Simulation summary

15R-ZnS (R3m, no. 160), uniaxial strain ∥ [1-100]: -3% / PET-OMAD-S (machine-learned potential) / energy relative to the unstrained cell: 5.176 meV/atom / uniaxial stress, positive in tension: -2.787 GPa
ZnCuY2P2O2 (P-4m2, no. 115) / DFT-HSE06 / elastic constant C33: 114.2 GPa / elastic constant C44: 28.44 GPa / Poisson's ratio (Hill average): 0.293 / longitudinal speed of sound in a polycrystal: 5.286 km/s / transverse speed of sound in a polycrystal: 2.860 km/s / elastic Debye temperature: 377.5 K
1T-PdSe2, pressure: 4 GPa / optPBE-vdW / volume: 19.7 Å³/atom; vs measured: PdSe2 (Pbca) at ambient pressure: volume 21.20 Å³/atom (diffraction)
KTlPdCl3Br (Pm) / DFT-r2SCAN / formation energy: -1.28 eV/atom
PdMoNbZr (F-43m, no. 216) / optB88-vdW / volume: 17.6 Å³/atom
Pb2CsFrF6 (Fm-3m, no. 225) / DFT-HSE06 / lowest optical phonon at the zone centre (negative if imaginary): -52.72 cm⁻¹
LuCuSnS3 (P21/m) / HSEsol / calculated band gap: 1.73 eV
SrBa2H3O3Br3 (R3, no. 146), [11-20] axis strained by +2%, remaining dimensions unchanged / DFT-r2SCAN / mean distance to the nearest neighbour: 1.846 Å / shortest distance from O to its first shell of neighbours: 0.967 Å / longest distance from O to its first shell of neighbours: 0.967 Å
VLiTe2 (P63/mmc, no. 194), +2% isotropic strain within the (0001) plane / BEEF-vdW / volume: 22.5 Å³/atom
Al2GaScN4 (Cm, no. 8) / DFT-PBEsol / lowest optical phonon at the zone centre (negative if imaginary): 171.5 cm⁻¹ / mean electronic relative permittivity: 5.583 / long-wavelength refractive index (mean over directions): 2.363
ZnSc2 (I4/mmm, no. 139) / DFT-PBEsol / lowest optical phonon at the zone centre (negative if imaginary): 161.4 cm⁻¹ / resistivity from phonons at 300 K (in the basal plane): 88.08 μΩ cm / resistivity from phonons at 300 K (along c): 71.14 μΩ cm / electron-phonon coupling constant λ: 0.448 / electrons' mean free path at 300 K: 2.201 nm
CaSb2SnO6 (R3, no. 146) / HLE16 / mean electronic relative permittivity: 3.677 / long-wavelength refractive index (mean over directions): 1.918 / birefringence (extraordinary less ordinary index): -0.079
RbLi2Sb (R-3m) / DFT-PBEsol / volume: 29.1 Å³/atom
CaAu4ZnIn (I-4m2) / DFT-r2SCAN / density of states within about 0.2 eV of the Fermi level: 0.354 states/eV per atom
ordered Pd2Si0.5Ge0.5 (Imma, no. 74) / DFT-PBEsol / volume: 14.7 Å³/atom
AuSrGe (P-6m2, no. 187) / M06-SX / density of states within about 0.2 eV of the Fermi level: 0.279 states/eV per atom / mean Fermi velocity: 9.516 10⁵ m/s